Calculations on scandium aluminum gallium oxide (ScAlGa$_{2}$O$_{6}$) in Cm, #8 with DFT (PBE) yield a theoretical band gap of 3.06 eV. Calculations on ordered W$_{0.5}$Mo$_{0.5}$S$_{0.5}$Se$_{1.5}$ in Cm, #8 (-2.4% (100) biaxial strain) with HSE06 hybrid DFT yield a theoretical band gap of 1.37 eV. Calculations on platinum zinc antimonide (Pt$_{3}$Zn$_{3}$Sb$_{2}$) in Pmm2, #25 with DFT (PBEsol) yield a theoretical band gap of 0.00 eV. Calculations on tantalum niobium oxide (TaNbO$_{5}$) in Pm, #6 (uniaxially strained by +2% along [001]) with GW (G₀W₀@PBE) yield a theoretical band gap of 3.49 eV. With DFT-LDA, we obtain for a two-dimensional (2D) nanosheet of PSb (biaxial strain ε$_{∥}$ = +3%) a theoretical band gap of 0.29 eV. With revTPSS, we obtain for ordered InTe$_{0.5}$S$_{0.5}$ in R-3m, #166 (under 0.5 GPa) a theoretical band gap of 0.00 eV. Calculations on technetium oxide (TcO$_{2}$) in P4$_{2}$/mnm, #136 with r2SCAN meta-GGA yield a theoretical band gap of 0.00 eV. With AM05, we obtain for TaNbSe8 in P422 a theoretical band gap of 0.00 eV. With DFT (PBE), we obtain for ordered GeS$_{0.5}$Se$_{0.5}$ in P4/mmm, #123 a theoretical band gap of 0.00 eV. Measurements on GeS0.5Se0.5 (alloy, Pnma) find a band gap of 1.28 eV (optical absorption). With HSE06 hybrid DFT, we obtain for ordered AlP$_{0.5}$As$_{0.5}$ in P-4m2, #115 (under +1.5% shear between [001] and [110]) a theoretical band gap of 2.21 eV. Calculations on BP in P63mc (on the lattice of BAs) with HSE06 hybrid DFT yield a theoretical band gap of 2.27 eV. Experiment gives unstrained BP (zinc blende, F-43m) a band gap of 2.0 eV. Calculations on zirconium tin nitride (Zr$_{3}$Sn$_{3}$N$_{8}$) in R-3m, #166 with HSE06@PBE yield a theoretical band gap of 2.97 eV. With DFT (PBE), we obtain for TaNb3Mo2 in P-3m1 (+2.25% shear strain between [0001] and [1-100]) a theoretical band gap of 0.00 eV. Calculations on ordered RuGe$_{0.25}$Si$_{0.75}$ in R3, #146 (fixed Co$_{4}$GeSi$_{3}$ cell) with revTPSS yield a theoretical band gap of 0.15 eV. Calculations on the Fe-Co-Pd-Ni compound Fe$_{2}$Co$_{2}$PdNi$_{3}$ in Pmm2, #25 (under +4.5% shear between [100] and [010]) with MS2 yield a theoretical band gap of 0.00 eV. With HSE06@PBE, we obtain for ordered In$_{0.5}$Ga$_{0.5}$N in Cm, #8 (uniaxially strained by -1% along [010]) a theoretical band gap of 1.32 eV. Experiment gives In0.5Ga0.5N (alloy, wurtzite, P63mc) a band gap of 1.75 eV (film, 295 K, optical absorption).